| formula | symmetry | functional | remark | ω$_{max}$(Γ) [cm^-1] | observed |
|---|---|---|---|---|---|
| orthorhombic neodymium gallium oxide | - | B3LYP | without LO-TO splitting | 661 | - |
| trippkeite copper(II) metaarsenite | - | r2SCAN+D3 | without LO-TO splitting | 788 | highest zone-centre phonon 810 cm⁻¹ (micro-Raman) |
| Mg2Si | Fm-3m | HSE06+D3 | without LO-TO splitting | 308 | highest zone-centre phonon 267 cm⁻¹ (at 300 K) |
| cubic potassium metatantalate | - | HSE | without LO-TO splitting | 528 | highest zone-centre phonon 546 cm⁻¹ (single crystal, 300 K, hyper-Raman scattering) |
| tungsten(IV) telluride (WTe$_2$) | Pmn2$_1$, no. 31 | r2SCAN+rVV10 | without LO-TO splitting | 240 | - |
| diamond cubic elemental tin | - | vdW-DF2 | without LO-TO splitting | 153 | Sn (diamond cubic (alpha-Sn), Fd-3m): highest zone-centre phonon 198 cm⁻¹ (film, 300 K, Raman spectroscopy) |
| portlandite (calcium dihydroxide) | - | PBE0 | without LO-TO splitting | 3874 | highest zone-centre phonon 3637 cm⁻¹ (portlandite, powder, FTIR) |
| B1 lithium hydride | - | PBE0 | without LO-TO splitting | 605 | highest zone-centre phonon 592 cm⁻¹ (zone-centre TO phonon) |
| zirconium silicon sulfide (ZrSiS) | P4/nmm, no. 129 | r2SCAN0 | without LO-TO splitting | 352 | highest zone-centre phonon 347 cm⁻¹ (tetragonal PbFCl-type, single crystal, 300 K, Raman spectroscopy) |
| zircon-type LuVO4 | I41/amd | BEEF-vdW | without LO-TO splitting | 871 | highest zone-centre phonon 899 cm⁻¹ (Raman) |
| calcite-type FeBO3 | R-3c | HSE | without LO-TO splitting | 1248 | - |
| 1T-vanadium(IV) selenide | - | rVV10 | without LO-TO splitting | 308 | - |
| rock-salt MnO | Fm-3m | MS2 | without LO-TO splitting | 222 | highest zone-centre phonon 267 cm⁻¹ (295 K, infrared reflectivity) |
| zincblende aluminium arsenide | F-43m, no. 216 | revTPSS | without LO-TO splitting | 351 | highest zone-centre phonon 363 cm⁻¹ (zinc blende, Raman) |
| scheelite lithium yttrium tetrafluoride | - | PBEsol, harmonic, on the crystal relaxed again in that | without LO-TO splitting | 453 | highest zone-centre phonon 447 cm⁻¹ (Raman) |
| monoclinic nickel tungsten oxide | - | optB86b-vdW | without LO-TO splitting | 823 | highest zone-centre phonon 892 cm⁻¹ (monoclinic wolframite, single crystal, 300 K, polarized Raman scattering) |
| rock-salt EuSe | Fm-3m | vdW-DF3-opt2 | without LO-TO splitting | 147 | zone-centre TO phonon 127.8 cm⁻¹ (cubic, 300 K, IR measurement) |
| type-a potassium trifluorocuprate(II) | - | revPBE | without LO-TO splitting | 464 | - |
| Li2ZrF6 | P-31m | revPBE+D3 | without LO-TO splitting | 562 | - |
| elemental silicon-I | - | HSE | without LO-TO splitting | 528 | highest zone-centre phonon 520.2 cm⁻¹ (diamond, single crystal, 298 K, Raman scattering) |